DFT results

At the PBE0 level, wurtzite InN in P63mc shows a calculated direct band gap of 1.354 eV. Experimentally, it has a band gap of 0.7 eV (300 K, direct).

At the GGA-PBEsol level, LiBeAs (lithium beryllium arsenide) in P4/nmm shows a calculated direct band gap of 1.268 eV.

At the GGA-PBEsol level, platinum(II) sulfide in P42/mmc (external pressure of 2.5 GPa) shows a calculated direct band gap of 0.564 eV. Measurements on PtS (P42/mmc) at ambient pressure find a band gap of 0.64 eV (thermal gap).

At the GGA-PBEsol level, oldhamite (calcium sulfide) (+1.6% biaxial strain parallel to (111)) shows a calculated direct band gap of 2.994 eV. Measurements on unstrained CaS (Fm-3m) find a smallest direct gap of 5.34 eV.

At the HSE06@PBE level, Na2HgO2 in I4/mmm (at 7.5 GPa) shows a calculated direct band gap of 2.903 eV.

According to PBE0@PBE, Zn2STe in P3m1 (at 0.5 GPa) has a calculated direct band gap of 1.849 eV.

According to HSE06@PBE, zinc silicon nitride in P3m1 (under biaxial strain of +2% in the (0001) plane, other dimensions fixed) has a calculated direct band gap of 2.018 eV.

At the GW (G₀W₀@PBE) level, KI in Fm-3m (at 2 GPa) shows a calculated direct band gap of 6.295 eV. Experiment gives KI (rocksalt, Fm-3m) at ambient pressure a band gap of 6.0 eV.

At the HSE06@PBE level, GaAlBP3 in P3m1 shows a calculated direct band gap of 1.920 eV.

At the GGA-PBEsol level, willemite-II silicon nitride in I-43d shows a calculated direct band gap of 4.130 eV. When Si3N4 (γ, spinel, Fd-3m) is measured, the band gap is 5.05 eV (direct).

At the HSE level, GaBP2 in P-4m2 shows a calculated direct band gap of 1.450 eV.

At the HSEsol level, zinc-blende BP in F-43m (+3.38% shear strain between [110] and [001]) shows a calculated direct band gap of 3.863 eV. In the lab, BP (F-43m) shows a smallest direct gap of 4.25 eV (film, photo- and electroreflectance).

At the HSE level, zinc-blende aluminum antimonide (external pressure of 4 GPa) shows a calculated direct band gap of 2.835 eV. Experiment gives AlSb (zincblende, F-43m) at ambient pressure a smallest direct gap of 2.3 eV (0 K, at zone centre).

At the r²SCAN level, wurtzite zinc sulfide in P63mc (+1.5% biaxial strain parallel to (0001)) shows a calculated direct band gap of 2.717 eV. Experimentally, unstrained ZnS (2H, P63mc) has a band gap of 3.91 eV (2 K, gap at Gamma).

At the GW (G₀W₀@PBE) level, BeZnSe2 (beryllium zinc selenide) in P3m1 shows a calculated direct band gap of 3.539 eV.

At the DFT-LDA level, Rb2HgO2 in I4/mmm shows a calculated direct band gap of 2.144 eV.

At the HSE level, InBN2 in P-4m2 shows a calculated direct band gap of 1.982 eV.

According to GW (G₀W₀@PBEsol), zinc-blende beryllium telluride (+1% strain applied along the [111] axis) has a calculated direct band gap of 4.465 eV. Measurements on unstrained BeTe (zinc blende, F-43m) find a smallest direct gap of 4.1 eV (300 K, optical reflection).

At the PBEsol0 level, YScGaN3 (yttrium scandium gallium nitride) in P3m1 (-2.25% biaxial strain parallel to (0001)) shows a calculated direct band gap of 3.431 eV.

At the HSE level, ordered Sc0.5Al0.5N in P-4m2 shows a calculated direct band gap of 4.265 eV.

According to GW (G₀W₀@PBE), marcasite-type FeSe2 in Pnnm (-1.2% biaxial strain in the (100) plane) has a calculated direct band gap of 1.038 eV.

According to DFT-LDA, YScGa2N4 (yttrium scandium gallium nitride) in P4mm (keeping the YScIn2N4 lattice) has a calculated direct band gap of 0.372 eV.

According to MS2, fluorite cadmium fluoride (+1.6% biaxial strain parallel to (001)) has a calculated direct band gap of 3.707 eV. Experimentally, unstrained CdF2 (Fm-3m) has a smallest direct gap of 8.4 eV.

According to mBJ, MgCaO2 (magnesium calcium oxide) in R-3m has a calculated direct band gap of 6.659 eV.